{"formula": "ScVNO", "sg": "P4/mmm", "case": "on the lattice of LuVNO", "xc": "HSE06", "mean distance to the nearest neighbour [Å]": 2.240, "mean distance from the Sc site to its 6 nearest neighbours [Å]": 2.281}
{"formula": "orthorhombic strontium copper oxide (SrCuO2)", "sg": "Cmmm", "xc": "r²SCAN", "elastic Debye temperature [K]": 406.1}
{"formula": "tetragonal bismuth ruthenium iron oxide (Bi2RuFeO6)", "sg": "P4/mmm", "case": "at a pressure of 20 GPa", "xc": "PBEsol", "remark": "doubtful", "volume [Å³/atom]": 10.6}
{"formula": "CGaNb2 MAX phase", "case": "uniaxial strain ∥ [0001]: +1%", "xc": "LDA", "computed band gap [eV]": 0.00}
{"formula": "rhombohedral InMg2O6Sb", "sg": "R3", "xc": "r²SCAN", "computed smallest direct gap [eV]": 3.149}
{"formula": "orthorhombic Ta-Fe-Ir compound Ta2FeIr3", "sg": "Cmmm", "xc": "PBEsol", "formation energy [eV/atom]": -0.56}
{"formula": "tetragonal Mn-Ir-Co-Al compound MnIrCoAl", "sg": "P42/mmc", "xc": "r²SCAN", "density [g/cm³]": 10.92, "mean distance to the nearest neighbour [Å]": 2.543}
{"formula": "Mg2PN3", "sg": "Cmce", "experimental value": "Mg2PN3 (Cmc21): volume 10.87 Å³/atom (diffraction)", "xc": "r²SCAN", "volume [Å³/atom]": 10.1}
{"formula": "cubic calcium hafnium iron oxide (Ca2HfFeO6)", "sg": "Fm-3m", "case": "in the Ba2HfFeO6 lattice", "xc": "rMS-RPBEl", "magnetic moment [μB/atom]": 0.20}
{"formula": "triclinic CdCu2GeS2Te2", "sg": "P1", "xc": "PET-OMat-S (machine-learned potential)", "shear modulus (Hill average) [GPa]": 20.71, "Young's modulus (Hill average) [GPa]": 54.81, "highest zone-centre vibration of the computed cell [cm⁻¹]": 307.0, "energy relative to the Fmm2 order [meV/atom]": 13.23, "Poisson's ratio (Hill average)": 0.324, "longitudinal speed of sound in a polycrystal [km/s]": 3.864}
{"formula": "rhombohedral Sr-In compound SrIn", "sg": "R-3m", "case": "R-3m starting geometry", "xc": "r²SCAN", "lattice constant a [Å]": 5.101, "lattice constant c [Å]": 19.45, "density [g/cm³]": 4.602, "mean distance to the nearest neighbour [Å]": 3.195, "shortest distance from In to another atom [Å]": 3.106}
{"formula": "trigonal vanadium niobium aluminum nitride (V3NbAl2N2)", "sg": "P3m1", "case": "(11-20) biaxial strain, ε = +3%", "xc": "PBEsol", "volume [Å³/atom]": 12.5}
{"formula": "covellite CuS", "xc": "PBEsol", "reflectance at 589 nm [%]": 22.18, "refractive index at 589 nm": 2.631, "extinction coefficient at 589 nm": 0.583, "refractive index at 193 nm": 2.193, "extinction coefficient at 193 nm": 1.508}
{"formula": "Al4P3Bi", "sg": "I-42m", "xc": "SOGGA11", "elastic constant C33 [GPa]": 103.7, "elastic constant C44 [GPa]": 44.78, "Poisson's ratio (Hill average)": 0.303, "longitudinal speed of sound in a polycrystal [km/s]": 5.685, "transverse speed of sound in a polycrystal [km/s]": 3.021, "elastic Debye temperature [K]": 355.1}
{"formula": "In8AsPS4", "sg": "Amm2", "xc": "MACE-MPA-0 (machine-learned potential)", "remark": "without LO-TO splitting", "highest zone-center phonon [cm-1]": 269}
{"formula": "trigonal Al5B2InN8", "sg": "P3m1", "xc": "r²SCAN", "hole mass (harmonic mean over directions) [m_e]": 0.899}
{"formula": "cubic Cd3GeTe4", "sg": "Pm-3m", "xc": "PET-OMat-S (machine-learned potential)", "bulk modulus [GPa]": 47}
{"formula": "La2Sb", "sg": "I4/mmm", "case": "+1.2% biaxial strain in the (001) plane", "experimental value": "unstrained La2Sb (I4/mmm): volume 32.32 Å³/atom (diffraction)", "xc": "r²SCAN", "volume [Å³/atom]": 33.6}
{"formula": "In3S4", "sg": "Cmmm", "xc": "LDA", "elastic Debye temperature [K]": 309.8}
{"formula": "Sc2IrCoGa4", "sg": "Amm2", "xc": "SG4", "density of states within about 0.2 eV of the Fermi level [states/eV per atom]": 0.682}
{"formula": "Ta2IrAl5", "sg": "C2/m", "xc": "PET-OMat-S (machine-learned potential)", "remark": "without LO-TO splitting", "highest zone-center phonon [cm-1]": 364}
{"formula": "orthorhombic Ag-Cu-Pd-Sn compound AgCuPdSn", "sg": "Pmmm", "xc": "LDA", "density of states within about 0.2 eV of the Fermi level [states/eV per atom]": 0.379, "mean Fermi velocity [10⁵ m/s]": 8.592}
{"formula": "GaSb4P2As3", "sg": "R3m", "xc": "vdW-DF2", "density of states within about 0.2 eV of the Fermi level [states/eV per atom]": 0.136}
{"formula": "tetragonal Cs5CuO2Te", "sg": "P4/mmm", "xc": "SevenNet-0 (machine-learned potential)", "volume [Å³/atom]": 38.3}
{"formula": "orthorhombic Ga2SeSi", "sg": "Pmm2", "xc": "r²SCAN-L", "energy relative to the I-42d order [meV/atom]": 13.94}
{"formula": "monoclinic Ba4O7SSn2", "sg": "C2/m", "xc": "mBEEF", "remark": "doubtful: it includes the strain energy of another functional's geometry", "formation energy [eV/atom]": -2.38}
{"formula": "orthorhombic zinc arsenide (ZnAs2)", "sg": "Pna21", "experimental value": "ZnAs2 (P21/c): formation enthalpy -73.61 kJ/mol, or -0.2543 eV/atom (emf of a molten-salt cell)", "xc": "MACE-MPA-0 (machine-learned potential)", "formation energy [eV/atom]": -0.15}
{"formula": "Na4Ag2I5Cl", "sg": "C2/m", "xc": "SevenNet-l3i5 (machine-learned potential)", "formation energy [eV/atom]": -1.06}
{"formula": "TiVGe", "sg": "P-62m", "xc": "PBEsol", "density of states within about 0.2 eV of the Fermi level [states/eV per atom]": 1.047, "spin polarisation near the Fermi level [%]": 43.20, "largest spin moment on one atom [μB]": 0.552}
{"formula": "trigonal ClCrS", "sg": "P3m1", "case": "at a pressure of 2 GPa", "xc": "SCAN0", "computed band gap [eV]": 4.01}
{"formula": "tetragonal lanthanum ruthenium cobalt silicide (LaRuCoSi2)", "sg": "I-4m2", "xc": "PET-OMat-S (machine-learned potential)", "elastic constant C44 [GPa]": 84.14, "Poisson's ratio (Hill average)": 0.244, "longitudinal speed of sound in a polycrystal [km/s]": 5.646, "transverse speed of sound in a polycrystal [km/s]": 3.286, "elastic Debye temperature [K]": 421.5}
{"formula": "orthorhombic Ca-Cu compound Ca2Cu", "sg": "Pnma", "xc": "PBEsol", "volume [Å³/atom]": 27.7}